Simulation summary

Crystal & Symmetry & System & Theory & Remark & Result & expt. \\
\hline
Ta6CuPd3 & Amm2, no. 38 & - & r²SCAN & - & calculated density 14.80 g/cm^3; average nearest-neighbor distance 2.738 Å; lattice parameter a 4.643 Å; b-axis length 4.645 Å; c 15.28 Å; mean Pd–neighbor distance (14 nearest neighbors) 2.935 Å & - \\
Y8NSe3S3 & R-3m & neutral Se vacancy, 30-atom cell & HSE & - & density of electronic states g(E) within roughly 0.4 eV on either side of the Fermi level 0.319 states/eV per atom & - \\
Cr2Pd9Sb & P4/mmm, no. 123 & - & r²SCAN & - & lattice parameter a 3.948 Å; c 11.73 Å & - \\
CdSn2S3 & Imm2 & - & HSE & - & calculated width of the largest electronic gap close to E_F 0.850 eV; calculated HOMO-LUMO gap 0.850 eV & - \\
Ag2ZnI4 & Pmn2_1, no. 31 & zinc-site iron, 1 in every 4 substituted & MS-PBEl & doubtful: it includes the strain energy of another functional's geometry & substitution energy 1.00 eV & - \\
Ti4Mn4VFe3Al4 & P-43m, no. 215 & - & r²SCAN & doubtful & ΔE_f -0.30 eV atom⁻¹ & - \\
moncheite (PtTe2) & - & platinum-site hafnium, 1 in every 9 substituted & HSE & - & density of electronic states g(E) within roughly 0.4 eV on either side of the Fermi level 0.276 states/eV per atom & - \\
PdAgZn2 (110) & Fm-3m, no. 225 & 4.3 Å thick film & r2SCAN+D3(BJ) & doubtful & density of electronic states g(E) within roughly 0.2 eV on either side of the Fermi level 0.273 states/eV per atom & - \\
Hf2ZrNbS8 & P3m1 & As substituting for S (site 1 of 8), 1 in 24 & OFR2 & - & density of electronic states g(E) within roughly 0.4 eV on either side of the Fermi level 0.303 states/eV per atom & - \\
BaMgAg2In & I-4m2, no. 119 & - & GGA-PBEsol & - & calculated band gap 0.00 eV & - \\
VCoSi (11-20) & R-3m, no. 166 & 7.5 Å thick film & GGA-PBEsol & - & calculated band gap 0.00 eV & - \\
B20 NiSi & P213 & Ru substituting for Si, 1 in 16 & mBEEF & - & density of electronic states g(E) within roughly 0.4 eV on either side of the Fermi level 0.351 states/eV per atom & - \\
MgHg4SeTe4 & Imm2 & - & HSE & - & calculated band gap 0.32 eV & - \\
Ba2Au6ZnGa & R-3m, no. 166 & - & PET-MAD-S 1.6 (machine-learned potential) & - & ΔE_f -0.58 eV atom⁻¹ & - \\
Ca2AuP & Cm & - & HSE & - & calculated density 4.639 g/cm^3; average nearest-neighbor distance 2.926 Å; mean Ca–neighbor distance (6 nearest neighbors) 3.035 Å & - \\
SrAuP (100) & I-4m2, no. 119 & 8.6 Å thick film & GGA-PBEsol & - & WF 3.20 eV & - \\
VIr4Ga3 & C2/m & Cd substituting for Ga (next to 8 Ir and 4 V), 1 in 12 & OFR2 & - & density of electronic states g(E) within roughly 0.4 eV on either side of the Fermi level 0.440 states/eV per atom; total spin magnetic moment of the cell 0.010 μB; largest local spin magnetic moment μ_spin 0.003 μB & - \\
Ti2MoAl (110) & P4/mmm, no. 123 & 11.4 Å thick film & r²SCAN & - & density of electronic states g(E) within roughly 0.2 eV on either side of the Fermi level 0.924 states/eV per atom & - \\
wurtzite CdS & P6_3mc, no. 186 & - & DD-r2SCANH & - & calculated width of the largest electronic gap close to E_F 2.769 eV; calculated HOMO-LUMO gap 2.769 eV & band gap = 2.42 eV \\
MgTaGe & - & (001) film, about 14 Å thick (on the ordered crystal's own axes) & SOGGA & - & WF 3.94 eV & - \\
ZnCdHg4Se2Te4 & C2, no. 5 & - & PET-OMAD-S (machine-learned potential) & doubtful: it relaxed to a cell whose proportions differ from the given one's by over 8% & v_t (polycrystal) 1.299 km s⁻¹; θ_D from the mean sound velocity 142.2 K & - \\
Ba2Mn3As2O2 (100) & I4/mmm, no. 139 & 7.8 Å thick film & TM & not the ground state & net magnetization 1.04 μ_B/atom & - \\
Nb2W2S5Se3 & P1, no. 1 & selenium-site tellurium (site 3 of 3), 1 in every 6 substituted & rMS-RPBEl & doubtful: it includes the strain energy of another functional's geometry & substitution energy 0.59 eV & - \\
MnPdCu4 & F-43m, no. 216 & - & r²SCAN & - & density of electronic states g(E) within roughly 0.4 eV on either side of the Fermi level 0.406 states/eV per atom; spin polarization P close to the Fermi level -14.29 %; largest local spin magnetic moment μ_spin 4.342 μB & - \\